Calculated properties

ZrSnS4 in I-4, no. 82
functional: PBE
remark: doubtful: it relaxed to a cell whose proportions differ from the given one's by over 8%
electron effective mass m*: 0.66 m₀

cubic Na2S, -1% biaxial strain in the (001) plane
functional: PBEsol
mean atomic volume: 22.5 Å³/atom
measured: unstrained Na2S (Fm-3m): volume 23.39 Å³/atom (diffraction)

L12 ZrIr3
functional: SCAN
mean atomic volume: 15.0 Å³/atom
measured: volume 15.33 Å³/atom (diffraction)

c-BN
functional: PBE
bulk modulus B0: 372 GPa
measured: bulk modulus 369 GPa (cubic)